Calculations on AgZn$_{2}$InTe$_{4}$ in I$\bar{4}$2m, #121 with HSE06 yield a computed least direct gap of 1.53 eV and a computed band gap with spin-orbit coupling of 1.25 eV.

With r²SCANh, we obtain for CaTm$_{2}$Te$_{4}$ in P2/m, #10 (remark: 4f levels left out) a computed least direct gap of 1.42 eV and a computed band gap with spin-orbit coupling of 1.12 eV.

Experimentally, CdZn3Se4 (alloy, F-43m) has a band gap of 2.46 eV (film, 15 K, photoluminescence). With HSE06, we obtain for CdZn$_{3}$Se$_{4}$ in P$\bar{4}$3m, #215 a computed least direct gap of 2.11 eV and a computed band gap with spin-orbit coupling of 1.96 eV.

With r²SCAN+U, we obtain for TaMoO$_{4}$ in Cmmm, #65 a computed least direct gap of 1.47 eV and a computed band gap with spin-orbit coupling of 1.32 eV.

With HSE06, we obtain for CuMg2GaS4 in I-42m a computed least direct gap of 2.96 eV and a computed band gap with spin-orbit coupling of 2.95 eV.

With HSE06, we obtain for LiSmS2 in R-3m (remark: 4f levels left out) a computed least direct gap of 3.66 eV and a computed band gap with spin-orbit coupling of 2.67 eV.

With r2SCAN, we obtain for KVN2 in Pbca a computed least direct gap of 1.20 eV.

Calculations on HSiAsO3 in Pnma with HSE06 yield a computed least direct gap of 6.17 eV.

With HSE06, we obtain for Li$_{2}$ZnGeO$_{4}$ in Pc, #7 a computed least direct gap of 5.09 eV and a computed band gap with spin-orbit coupling of 5.09 eV.

Calculations on Ge2As2Te5 in P-3m1 with HSE06 yield a computed least direct gap of 0.60 eV.

As measured, HfO2 (P21/c) has a smallest direct gap of 5.61 eV (monoclinic, powder, 300 K, diffuse reflectance). Calculations on monoclinic HfO$_{2}$ in P2$_{1}$/c, #14 with HSE06 yield a computed least direct gap of 5.77 eV.

Calculations on HgInPSe in Pmn2$_{1}$, #31 with HSE06 yield a computed least direct gap of 0.72 eV.

In the lab, Ba2GaSe4 (P21/c) shows a band gap of 1.63 eV (UV/vis/NIR diffuse reflectance). With HSE06, we obtain for Ba$_{2}$GaSe$_{4}$ in P2$_{1}$/c, #14 a computed least direct gap of 1.91 eV and a computed band gap with spin-orbit coupling of 1.89 eV.

Calculations on Ba2Sb2O7 in Imma with r2SCAN yield a computed least direct gap of 2.20 eV.

In experiments on Na2O2 (P-62m), the density is 2.61 g/cm³. Calculations on Na$_{2}$O$_{2}$ in P$\bar{6}$2m, #189 with HSE06 yield a computed least direct gap of 4.44 eV, a density of 2.63 g/cm³ and an energy above competing phases of -74 meV/atom.

Calculations on pyrochlore Sc$_{2}$Ge$_{2}$O$_{7}$ with HSE06 yield a computed least direct gap of 5.74 eV.

Calculations on KIrS2 in R-3m with HSE06 yield a computed least direct gap of 2.50 eV and a computed band gap with spin-orbit coupling of 2.35 eV.

With r²SCANh, we obtain for Li$_{8}$CrO$_{6}$ in P6$_{3}$cm, #185 a computed least direct gap of 3.50 eV, a density of 2.45 g/cm³ and an energy above competing phases of 6 meV/atom.

With HSE06, we obtain for Sm2Zr2O7 in Fd-3m (remark: 4f levels left out) a computed least direct gap of 4.88 eV and a computed band gap with spin-orbit coupling of 4.83 eV.

Calculations on In$_{2}$Cr$_{3}$O$_{8}$ in C2/m, #12 with HSE06 yield a computed least direct gap of 0.86 eV.

Calculations on KMgAs in P4/nmm, #129 with HSE06 yield a computed least direct gap of 2.06 eV and a computed band gap with spin-orbit coupling of 1.92 eV.

In experiments on Ga2S3 (Cc), the band gap is 3.2 eV and the density is 3.7 g/cm³ (monoclinic, 298 K). Calculations on monoclinic Ga$_{2}$S$_{3}$ with HSE06 yield a computed least direct gap of 2.93 eV, a computed band gap with spin-orbit coupling of 2.92 eV, a density of 3.51 g/cm³ and an energy above competing phases of -27 meV/atom.

Calculations on KTa(PO$_{4}$)$_{2}$ in C2/m, #12 with HSE06 yield a computed least direct gap of 5.10 eV.

Calculations on KNa2P3O9 in P-1 with HSE06 yield a computed least direct gap of 7.18 eV.